First-principles data

Calculations on a sheet of InBi2Te4 (#166) (1 ML) with rVV10 yield a cleavage energy of 0.48 J/m².
With DFT-r2SCAN, we obtain for K2Al2As2O (#2) a volume of 22.4 Å³ per atom.
With DFT-PBEsol, we obtain for Rh2PdSn(100) (#139) (4.1 Å thick film) a density of states within about 0.2 eV of the Fermi level of 1.725 states/eV per atom.
Calculations on a neutral As vacancy defect (site 2 of 3) in GaAl6P4As3 (#160) (42-atom cell, μ_i = μ_i(pure element)) with DFT-HSE06 (remark: doubtful: it includes the strain energy of another functional's geometry) yield a defect formation energy of 4.56 eV.
Calculations on a (11-20) film of LaAuAs (thickness t ≈ 9 Å (ordered-cell indices), Ni substitution at the outermost Au sites) with DFT-r2SCAN yield a work function of 3.11 eV.
With DFT-HSE06, we obtain for ordered Mg0.25Cd0.5Hg0.25Te(11-20) (#160) (11.5 Å thick film) a theoretical band gap of 1.87 eV.
Calculations on K substituting for Na (site 1 of 2) in Na2SrSnCl6 (R3) (1 in 8) with DFT-HSE06 yield a theoretical widest gap near the Fermi level of 4.662 eV and a theoretical gap between filled and empty levels of 4.662 eV.
Calculations on the (11-20) surface of Ti3InS6 (R-3) (11.6 Å film) with MACE-MPA-0 (machine-learned potential) yield a surface energy of 0.35 J/m².
Calculations on a neutral O vacancy defect (next to 2 Ti) in Sr3Ti2SnO9 (#164) (30-atom cell, μ_i = μ_i(pure element)) with MACE-MPA-0+D3(BJ) (machine-learned potential) yield a defect formation energy of 5.22 eV.
Calculations on a Ca-on-Sb substitution in tetradymite-type Sb2SeTe2 (1-in-14 replacement) with rVV10 yield a theoretical gap between filled and empty levels of 0.000 eV.
Calculations on a Ta-on-Zr substitution in zirconium tungstate (#31) (1-in-4 replacement) with DFT-r2SCAN (remark: doubtful: the moment doesn't fit the electron count, so bands are partly filled on this k-mesh) yield a theoretical widest gap near the Fermi level of 3.593 eV and a theoretical gap between filled and empty levels of 0.000 eV. Measurements on undoped ZrW2O8 (P213) find a band gap of 4.0 eV.
With DFT-PBEsol, we obtain for Y2ScInN4 (Pmm2) a theoretical widest gap near the Fermi level of 0.486 eV and a theoretical gap between filled and empty levels of 0.486 eV.
Calculations on Fe4CoPdNi2(100) (#107) (3.6 Å thick film) with DFT-PBEsol yield a work function of 4.71 eV.
Calculations on the (11-20) surface of PdAu2 (R-3m) (8.5 Å film) with PET-MAD-S 1.6 (machine-learned potential) yield a surface energy of 1.31 J/m².
Calculations on MoPt2(110) (#71) (13.5 Å thick film) with DFT-PBEsol yield a surface energy of 2.30 J/m².
Calculations on Pt8In(100) (#139) (16.8 Å thick film) with r2SCAN+SOC (remark: doubtful: it includes the strain energy of another functional's geometry) yield a surface energy of 2.10 J/m².